r2SCAN+rVV10 gives Bi₂Th₃Te₅ in I4̄3m a max. atomic moment of 0.10 Bohr magnetons, a volume magnetization μ0M of 0.03 T, an absolute DOS spin polarization at EF of 43 % and an energy of the lowest non-ferromagnetic order relative to the ferromagnetic state of 4 meV per magnetic atom.

r2SCAN+rVV10 predicts that K₂PdI₆ in I4/m has a magnetization M of 0.0 Bohr magnetons per atom.

DFT-PBE gives AgCr₂Te₄ in Fd3̄m a max. atomic moment of 2.93 Bohr magnetons, a volume magnetization μ0M of 0.34 T, an absolute DOS spin polarization at EF of 37 % and an energy of the lowest non-ferromagnetic order relative to the ferromagnetic state of 39 meV per magnetic atom.

DFT-PBE predicts that UIr2Ge2 in P4/nmm has a calculated density of 14.19 g/cm3, a formation energy ΔEcp relative to the most competing phases of 19 meV/atom, a cohesive energy of 6.15 eV atom⁻¹ and a density of states at the Fermi level of 1.17 per eV per atom.

DFT-PBE predicts that neptunium arsenide (NpAs) in Fm3̄m has a cell volume per atom of 25 Å³ per atom. As measured, it has a volume of 24.67 Å³/atom (diffraction).

DFT-r2SCAN predicts that MgPtAu₄ in Amm2 has a formation energy from the elements of -0.3 eV atom⁻¹.

DFT-HSE06 predicts that montebrasite (LiAl(PO₄)(OH)) has a calculated min. direct gap of 8.05 eV.

r2SCAN+U gives Ni₄CoO₅ in I4/m a cell volume per atom of 9 Å³ per atom.